With PET-OMat-S (machine-learned potential), we obtain for WS3 (P4/mbm) (remark: doubtful: it relaxed to a cell whose proportions differ from the given one's by over 8%) a heat of formation of -0.24 eV atom⁻¹. Calculations on rhombohedral SbAlP2 (R3m) with DFT (PBEsol) yield a heat of formation of -0.03 eV atom⁻¹. Calculations on orthorhombic BaBiO2I (Cmcm) with PBE+D4 yield a heat of formation of -1.98 eV atom⁻¹. With DFT (PBE), we obtain for rhombohedral ScY2Al2N5 (R3m) a heat of formation of -1.33 eV atom⁻¹. Calculations on monoclinic HfNbV2O8 (P2) (spins ferromagnetic) with DFT (PBE) yield a heat of formation of -2.66 eV atom⁻¹. Calculations on monoclinic YInGaN3 (C2/m) with DFT (PBE) (remark: doubtful: it includes the strain energy of another functional's geometry) yield a heat of formation of -0.55 eV atom⁻¹. Calculations on CdZnSeTe (Ima2) with SevenNet-0 (machine-learned potential) yield a heat of formation of -0.56 eV atom⁻¹. With PBEsol+SOC, we obtain for Ti2AlN MAX phase (remark: doubtful: it includes the strain energy of another functional's geometry) a heat of formation of -1.30 eV atom⁻¹. Calculations on tetragonal CuBO2 (I-42d) with DFT (PBE) yield a heat of formation of -1.44 eV atom⁻¹. Calculations on trigonal Cd2As2O5 (P-3m1) with DFT (LDA) (remark: doubtful: it includes the strain energy of another functional's geometry) yield a heat of formation of -1.11 eV atom⁻¹. With PET-OMAD-S (machine-learned potential), we obtain for trigonal Mg3SeTe2 (P3m1) a heat of formation of -0.94 eV atom⁻¹. Calculations on orthorhombic Mg6As2BiSb (Ama2) with DFT (PBE) yield a heat of formation of -0.41 eV atom⁻¹. With DFT (PBEsol), we obtain for cubic VPtSi (F-43m) (remark: doubtful: it includes the strain energy of another functional's geometry) a heat of formation of -0.46 eV atom⁻¹. Calculations on monoclinic Ta4WTi2C7 (Cm) with PET-OMAD-S (machine-learned potential) yield a heat of formation of -0.69 eV atom⁻¹. With PBE+U, we obtain for monoclinic LaNd3Mn4O12 (Pm) a heat of formation of -2.98 eV atom⁻¹. Calculations on trigonal PbGe5 (P3m1) with DFT (PBE) yield a heat of formation of 0.14 eV atom⁻¹. With DFT (PBEsol), we obtain for monoclinic Fe7Co (P2/m) a heat of formation of 0.00 eV atom⁻¹. With DFT (PBEsol), we obtain for orthorhombic Hf2ZrSiO8 (Pmm2) (remark: doubtful: it includes the strain energy of another functional's geometry) a heat of formation of -3.24 eV atom⁻¹. Calculations on cubic Sr2TiSnO6 (Fm-3m) with DFT (PBEsol) yield a heat of formation of -2.78 eV atom⁻¹. Calculations on ZrNb3Mo2C3 (P3m1) with DFT (PBE) yield a heat of formation of -0.43 eV atom⁻¹. Calculations on monoclinic InSbSeTe2 (Cm) with DFT (r2SCAN) (remark: doubtful: it includes the strain energy of another functional's geometry) yield a heat of formation of -0.29 eV atom⁻¹. In the lab, CsICl2 (R-3m) shows a formation enthalpy of -511 kJ/mol (powder, reaction calorimetry with aqueous silver nitrate). With DFT (PBE), we obtain for rhombohedral CsICl2 (R-3m) a heat of formation of -1.40 eV atom⁻¹. Calculations on tetragonal Hg2GaAlS4 (I-4) with MACE-MPA-0 (machine-learned potential) (remark: doubtful: it relaxed to a cell whose proportions differ from the given one's by over 8%) yield a heat of formation of -0.40 eV atom⁻¹. With MACE-MPA-0 (machine-learned potential), we obtain for orthorhombic Cd3Zn5O8 (Amm2) a heat of formation of -1.39 eV atom⁻¹.